compound, space group, case, method, remark, result, expt.
ditungsten nitride, P-31m, -2% biaxial strain in the (0001) plane, PBE, -, volume 12.4 Å^3/atom, -
niobium arsenide, P63/mmc, -, r²SCAN, -, volume 17.8 Å^3/atom, NbAs (I41md): volume = 17.39 Å³/atom (diffraction)
sulvanite copper niobium sulfide, P-43m, -1% uniaxial strain along [001], PBEsol, -, min. optical phonon freq. at Γ (imag. as negative) 89.78 cm⁻¹, -
ordered Ga0.5Al0.5As, P-4m2, -3% biaxial strain in the (001) plane, PBEsol, -, volume 22.1 Å^3/atom, -
Co4Nb3Ti, P4/mmm, -, PBE, -, volume 14.3 Å^3/atom, -
B20 cobalt monosilicide, P213, +1% biaxial strain in the (001) plane, PBEsol, without LO-TO splitting, highest-frequency Γ mode without LO–TO splitting 436 cm⁻¹, "unstrained CoSi (B20 cubic, P213): highest zone-centre phonon = 423.4 cm⁻¹ (single crystal, 40 K, inelastic neutron scattering)"
AlAs2B3N2, Pmm2, at 4 GPa, GLLB-SC, -, electron band mass 0.45 mₑ, -
AgClNiP, R3m, on the lattice of AgNiPBr, PBE, "doubtful: the average over energy may be far from the value at the Fermi level itself, and can even change the other way", electronic density of states near the Fermi level (within about 0.2 eV) 0.637 states/eV per atom, -
Cd2Mg2Se3Te, Cm, +1.2% biaxial strain in the (001) plane, HSE06@PBE, -, "calculated direct gap E_g,dir 1.746 eV", -
CuO2Sn, Imma, -, PBEsol, -, lattice constant a 5.326 Å; cell length b 5.410 Å; c-axis length 9.270 Å; density ρ 5.328 g/cc; mean nearest-neighbour distance 2.007 Å; shortest O–X distance (X in the first shell) 1.931 Å, -
Ag4NaSb2, R-3m, -, r²SCAN, -, calculated bandgap 0.00 eV, -
ordered Sc0.5In0.5N, P4/mmm, -2% uniaxial strain along [110], PBEsol, -, energy relative to the unstrained structure 4.395 meV per atom; uniaxial tensile stress (negative in compression) -6.020 GPa, -
Al2Si2Sr, P-3m1, +2% uniaxial strain along [0001], r²SCAN, -, min. optical phonon freq. at Γ (imag. as negative) 110.9 cm⁻¹, -
Pb2SSe, Pmm2, -, PET-OMAD-S (machine-learned potential), -, E_form -0.53 eV atom⁻¹, -
HfGeZr2S8, P-42m, -, PBE, doubtful, hole effective mass (harmonic mean over directions) 1.117 mₑ, -
Mn2NiAu, P4/mmm, -, PET-OMat-S (machine-learned potential), without LO-TO splitting, highest-frequency Γ mode without LO–TO splitting 229 cm⁻¹, -
O3TlY, R32, -, HSEsol, -, calculated bandgap 2.13 eV, -
K5LiSe3, P-62m, -, PET-MAD-S 1.6 (machine-learned potential), -, E_form -1.20 eV atom⁻¹, -
vacancy-ordered double perovskite cesium hexachlorotitanate, -, at 6 GPa, PBE, without LO-TO splitting, highest-frequency Γ mode without LO–TO splitting 339 cm⁻¹, -
GeO6PbTi2, P4/mmm, at 10 GPa, PBEsol, -, volumetric strain -4.574 %, -
Ru3Ir, Pmm2, +4.5% biaxial strain in the (001) plane, PET-OMat-S (machine-learned potential), -, volume 14.8 Å^3/atom, -
MoNaOS, R3m, +1% biaxial strain in the (0001) plane, PW91, -, electronic density of states near the Fermi level (within about 0.2 eV) 0.437 states/eV per atom; avg. Fermi velocity v_F 4.380 10⁵ m/s, -
Cu2LiNaSe2, P4mm, -, PET-OMat-S (machine-learned potential), -, Voigt–Reuss–Hill shear modulus 16.42 GPa; Hill-averaged Young's modulus 41.80 GPa; elastic stiffness coefficient c11 89.38 GPa; elastic stiffness coefficient c12 12.38 GPa; elastic stiffness coefficient c13 23.46 GPa; elastic stiffness coefficient c33 25.59 GPa, -
ordered Sn0.25Si0.75O2, P2/m, -0.75% uniaxial strain along [001], PBEsol, -, min. optical phonon freq. at Γ (imag. as negative) 169.1 cm⁻¹; ⟨ε_∞⟩ 3.771; static refractive index n(0) averaged over directions 1.942, -
ordered ZnSe0.25Te0.75, P3m1, -, PBEsol, -, "density ρ 5.652 g/cc; mean nearest-neighbour distance 2.556 Å; lattice constant a 4.211 Å; c-axis length 13.84 Å; ⟨d_NN⟩ (Zn site, 4-fold coordination) 2.585 Å", -
HfO2, P6222, -, SCAN, doubtful: it includes the strain energy of another functional's geometry, E − E_rutile 357.9 meV per atom, -
Ge6Si5Sn, C2, -, SevenNet-l3i5 (machine-learned potential), -, volume 22.9 Å^3/atom, -
B32 LiZn, -, -, PBEsol, -, "density ρ 4.319 g/cc; mean nearest-neighbour distance 2.624 Å; lattice constant a 6.059 Å; ⟨d_NN⟩ (Zn site, 8-fold coordination) 2.624 Å", a = 6.222 Å (NaTl type (B32))
Br2CrGaS2, -, sheet, PBEsol, -, average two-dimensional elastic modulus E_2D 77.11 N/m; maximum spin magnetic moment on a single atom 2.675 μB, -
In2Ga4Se3S3, -, "sheet, +6% uniaxial strain along a shortest lattice vector, other dimensions held", HSE06@PBE, -, "calculated direct gap E_g,dir 2.293 eV", -
2H-tantalum disulfide, -, at 1.5 GPa, PBE+D3(BJ), -, volume 18.4 Å^3/atom, TaS2 (P63/mmc) at ambient pressure: volume = 19.18 Å³/atom (diffraction)
BaCaO6Ti2, Fm-3m, -1.2% biaxial strain in the (001) plane, rigid-ion Morse (force field), -, volume 12.0 Å^3/atom, -